{"compound": "CoNaGe₂O₆", "space_group": "Cm, #8", "method": "r2SCAN meta-GGA", "theoretical density [g/cm^3]": 4.53, "formation energy ΔEcp relative to the most competing phases [meV per atom]": 13, "cohesive energy [eV per atom]": 4.79}
{"compound": "ErLi₂RbBr₄Cl₂", "space_group": "C2, #5", "method": "HSE06, on the structure from r2SCAN+rVV10, of the electrons alone, at long wavelengths", "HSE06 birefringence": 0.103, "refractive index n (HSE06)": 1.626}
{"compound": "CoFe₃P₄O₁₆", "space_group": "Pm, #6", "method": "r2SCAN+U", "r2SCAN+U BTE phonon MFP at 50% thermal conductivity accumulation at room temperature [nm]": 43.3, "4-phonon to total scattering rate ratio τ_4ph⁻¹/τ_tot⁻¹ for heat-carrying modes (phonon BTE, r2SCAN+U, 300 K) [%]": 4.1}
{"compound": "Lu₂AsTe", "space_group": "R-3m, #166", "method": "r2SCAN+rVV10", "theoretical density [g/cm^3]": 9.28, "formation energy ΔEcp relative to the most competing phases [meV per atom]": 26, "cohesive energy [eV per atom]": 5.27, "electronic DOS g(EF) [per eV per atom]": 0.34}
{"compound": "D03 WTa₃", "space_group": "Fm-3m, #225", "method": "the Boltzmann equation for a metal (on r2SCAN's electron-phonon coupling, with PBEsol's spin-orbit correction)", "electron MFP at room temperature (r²SCAN, incl. SOC correction if any) [nm]": 5.2, "phonon contribution to the electrical resistivity at room temperature at the r2SCAN level, with any spin-orbit coupling (SOC) correction included [μΩ-cm]": 10.91, "r2SCAN square-wire resistivity ρ (w = 8 nm, T = 300 K, any SOC correction included) [μΩ-cm]": 17.2, "Drude relaxation time at room temperature (r2SCAN, with any spin-orbit correction) [fs]": 6.7, "r2SCAN electrical resistivity anisotropy ratio (max/min, including any SOC correction)": 1.00, "r2SCAN electron-phonon resistivity at room temperature in the lowest-resistivity direction, including any SOC correction [μΩ-cm]": 10.91}
{"compound": "Li12Mg3Si4", "space_group": "I-43d", "method": "r2SCAN meta-GGA", "volume [Å3/atom]": 16.0, "experiment": "volume 16.06 Å³/atom (diffraction)"}
{"compound": "GeSe₂", "space_group": "P4₂/nmc, #137", "method": "HSEsol", "formation enthalpy [eV per atom]": -0.27, "experiment": "GeSe2 (phase not stated): formation enthalpy -93.2 kJ/mol (298.15 K)"}
{"compound": "monoclinic ScOF", "method": "r2SCAN meta-GGA", "total magnetic moment per atom [μB per atom]": 0.00}